First-principles data

GaSe, two-dimensional (2D) nanosheet, lattice parameters set to GaTe values
functional: HSE06
electron affinity (EA): 5.09 eV

BaSrZr2O6 (Imm2), at 16 GPa
functional: HSE06@PBE
calculated Eg: 5.59 eV

BaSrTi₂O₆ (Amm2), +3% isotropic strain within the (001) plane
functional: PBEsol
cell parameter a: 8.084 Å
b: 5.749 Å
cell parameter along the c axis: 5.508 Å
ρ: 5.406 g cm⁻³
average nearest-neighbor distance ⟨dNN⟩: 2.067 Å
shortest bond length from Sr to its first coordination sphere: 2.641 Å

MnFeAs (P6̄2m), +3% isotropic strain within the (101̄0) plane
functional: PBE
magnetization M: 1.49 μB per atom

K₃GaSe₃ (P2₁/c), -1.5% isotropic strain within the (010) plane
functional: MACE-MPA-0+D3(BJ) (machine-learned potential)
average volume per atom: 29.7 A^3/atom

BiGaO₃ (R3̄), lattice parameters set to BiInO₃ values
functional: PBE
calculated Eg: 1.45 eV

AlBN₂ (Pmm2)
functional: LDA
remark: doubtful: it includes the strain energy of another functional's geometry
ΔHf: -1.12 eV/atom

MgZn₅O₆ (Cm), -2.4% uniaxial deformation along [100]
functional: PBE+D3
effective mass of electrons: 0.20 m_e

ZrWMo₂N₄ (P3̄m1), -1.5% isotropic strain within the (112̄0) plane
functional: PBE
cell parameter a: 2.882 Å
cell parameter along the c axis: 11.43 Å
ρ: 10.43 g cm⁻³
average nearest-neighbor distance ⟨dNN⟩: 2.170 Å
shortest bond length from N to its first coordination sphere: 2.146 Å
longest N bond length in the first coordination shell: 2.287 Å

Be₄AgZn (F4̄3m)
functional: PBE
average volume per atom: 10.5 A^3/atom

RuZrMo₄N₆ (P3m1)
functional: PBE
average volume per atom: 10.4 A^3/atom

TiGe₂O₆ (C2)
functional: PBEsol
static k value: 6.7

GaN (Fm3̄m), lattice parameters set to AlN values
functional: SevenNet-l3i5 (machine-learned potential)
remark: without LO-TO splitting
highest optical phonon frequency at Γ: 352 cm^-1
experimental value: unstrained GaN (F-43m): highest zone-centre phonon 552 cm⁻¹

ordered Ge₀.₅Si₀.₅O₂ (I4̄), -1% uniaxial deformation along [100]
functional: PBE
cell parameter along the c axis: 7.540 Å
ρ: 2.887 g cm⁻³
average nearest-neighbor distance ⟨dNN⟩: 1.656 Å
shortest bond length from Ge to its first coordination sphere: 1.755 Å
longest Ge bond length in the first coordination shell: 1.756 Å
avg. transverse strain εT: 0.052 %

SnReSTe₃ (P3m1), pressurized to 2 GPa
functional: PBE+D3(BJ)
average volume per atom: 23.5 A^3/atom

HgBa2CuO4 (P4/mmm)
functional: PBE
near-Fermi-level density of states (DOS, window half-width ≈ 0.2 eV): 0.089 states/eV per atom

ordered In₀.₆₂₅Ga₀.₃₇₅N (Cmm2)
functional: PET-MAD-S 1.6 (machine-learned potential)
modulus of rigidity (Hill average): 70.53 GPa
Hill Young's modulus EH: 183.7 GPa

cubic BaTiO₃ (Pm3̄m), +0.75% isotropic strain within the (001) plane
functional: optB86b-vdW
effective mass of electrons: 0.59 m_e
experimental value: BaTiO3 (P4mm): electron mass 6.5 m_e (n-type)

TaMo₇ (C2/m)
functional: EAM (force field)
remark: without LO-TO splitting
highest optical phonon frequency at Γ: 282 cm^-1

MgSn3O4 (P4mm)
functional: vdW-DF-cx
remark: doubtful: it includes the strain energy of another functional's geometry
ΔHf: -1.68 eV/atom

ordered Cd₀.₂₅Mg₀.₇₅O (Pm)
functional: LDA
calculated Eg: 1.57 eV

θ-Ni₂Si (P6₃/mmc)
functional: WC
near-Fermi-level density of states (DOS, window half-width ≈ 0.2 eV): 0.574 states/eV per atom

AuLuCl₄ (C2/m)
functional: PBE+D3(BJ)
ΔHf: -1.47 eV/atom

YTaO₄ (P4̄m2)
functional: rev-vdW-DF2
ΔHf: -3.29 eV/atom
experimental value: YTaO4 (M' monoclinic, P2/c): formation enthalpy -2067 kJ/mol (powder, 298 K, oxide melt solution calorimetry with literature oxide enthalpies)